At the DFT-PBEsol level, NbWSbP (space group Imm2) shows an atomic volume of 17.5 A^3/atom.
At the DFT-PBEsol level, TaZn3 (space group Pm-3m) shows an atomic volume of 14.5 A^3/atom.
According to mBEEF, δ-Al<sub>3</sub>Ni<sub>2</sub> (space group P-3m1) (uniaxial [11-20] strain of -1%) has an atomic volume of 13.3 A^3/atom.
According to SOGGA, BiSc<sub>3</sub>In<sub>2</sub>N<sub>6</sub> (space group P3m1) has an atomic volume of 12.4 A^3/atom.
According to DFT (LDA), ScAlO<sub>3</sub> (space group R3c) has an atomic volume of 9.4 A^3/atom. Experimentally, ScAlO3 (Pnma) has a volume of 9.30 Å³/atom (293 K, diffraction).
At the SevenNet-l3i5 (machine-learned potential) level, CdAl<sub>4</sub>Sb<sub>4</sub>Se (space group R3m) shows an atomic volume of 30.2 A^3/atom.
According to optB88-vdW, Ga3NAs2 (space group Imm2) has an atomic volume of 19.5 A^3/atom.
According to DFT-PBEsol, Cs2SrPb2Se2S2 (space group C2/m) has an atomic volume of 33.6 A^3/atom.
At the hybrid DFT (HSE06) level, Ti2MnFePt4 (space group Cmmm) shows an atomic volume of 14.9 A^3/atom.
According to DFT-PBEsol, Mg<sub>4</sub>Bi<sub>2</sub>AsPO<sub>12</sub> (space group Amm2) (at 3 gigapascals) has an atomic volume of 12.3 A^3/atom.
At the r2SCAN+SOC level, Au<sub>4</sub>SrAs<sub>2</sub> (space group R-3m) shows an atomic volume of 20.9 A^3/atom.
According to hybrid DFT (HSE06), Pb4MgS3Se2 (space group I4mm) has an atomic volume of 26.4 A^3/atom.
According to EDIP (force field), SiC (space group P42/mnm) has an atomic volume of 11.3 A^3/atom. In experiments on SiC (R3m), the volume is 10.33 Å³/atom (diffraction).
According to vdW-DF3-opt2, α-CO (space group P2<sub>1</sub>3) (at 1 gigapascals) has an atomic volume of 17.4 A^3/atom.
According to DFT (r2SCAN), GaAlO2 (space group R-3m) (-1.2% uniaxial strain along [1-100]) has an atomic volume of 10.2 A^3/atom.
At the TM level, BaMgAsF (space group P4/nmm) shows an atomic volume of 22.6 A^3/atom.
According to DFT (r2SCAN), PbGe2Te3 (space group Cm) has an atomic volume of 31.2 A^3/atom.
At the rev-vdW-DF2 level, LiI (space group P-3m1) (uniaxial [1-100] strain of -1%) shows an atomic volume of 32.6 A^3/atom. Measurements on unstrained LiI (Fm-3m) find a volume of 27.00 Å³/atom (diffraction).
At the PET-OMAD-S (machine-learned potential) level, YTlSe<sub>2</sub> (space group R-3m) shows an atomic volume of 27.8 A^3/atom.
At the AM05 level, ordered Sn<sub>0.25</sub>Ge<sub>0.625</sub>Si<sub>0.125</sub> (space group P3m1) (uniaxial [0001] strain of +3%) shows an atomic volume of 26.1 A^3/atom.
According to DFT (r2SCAN), LuSc<sub>3</sub>Ti<sub>2</sub>Co<sub>6</sub> (space group Cm) (remark: doubtful) has an atomic volume of 15.0 A^3/atom.
According to DFT-PBEsol, Ag<sub>3</sub>AsSe<sub>4</sub> (space group P-43m) has an atomic volume of 25.3 A^3/atom.
At the HISS level, Pd8Si3Ge (space group I4mm) shows an atomic volume of 14.6 A^3/atom.
At the hybrid DFT (HSE06) level, half-Heusler HfPdSn (space group F-43m) shows an atomic volume of 20.9 A^3/atom. In experiments on it, the volume is 20.83 Å³/atom (diffraction).
According to r2SCAN+D4, 3R β-CuCNS has an atomic volume of 16.7 A^3/atom. As measured, CuCNS (Pbca) has a volume of 16.53 Å³/atom (diffraction).
At the MACE-MPA-0 (machine-learned potential) level, V<sub>4</sub>CuGa (space group Cmmm) shows an atomic volume of 13.6 A^3/atom.
At the DFT (r2SCAN) level, ZrHf<sub>2</sub>NbN<sub>4</sub> (space group P4/mmm) shows an atomic volume of 11.5 A^3/atom.
According to MACE-MPA-0+D3(BJ) (machine-learned potential), HfS (space group I4<sub>1</sub>md) (biaxial ε<sub>∥</sub> = -3%, (001) plane) has an atomic volume of 16.3 A^3/atom.
According to hybrid DFT (HSE06), rhombohedral KNbO3 (space group R3m) has an atomic volume of 13.0 A^3/atom. In experiments on KNbO3 (P4mm), the volume is 12.98 Å³/atom (diffraction).
At the DFT-PBEsol level, Ti<sub>3</sub>Ga (space group Pmmn) shows an atomic volume of 15.8 A^3/atom. Measurements on Ti3Ga (P63/mmc) find a volume of 16.54 Å³/atom (diffraction).
At the HSEsol level, ordered Mg<sub>0.2</sub>Hg<sub>0.4</sub>Zn<sub>0.4</sub>Se (space group I-4m2) shows an atomic volume of 25.3 A^3/atom.
According to DFT-PBEsol, LuYO<sub>3</sub> (space group P2<sub>1</sub>/m) has an atomic volume of 15.8 A^3/atom.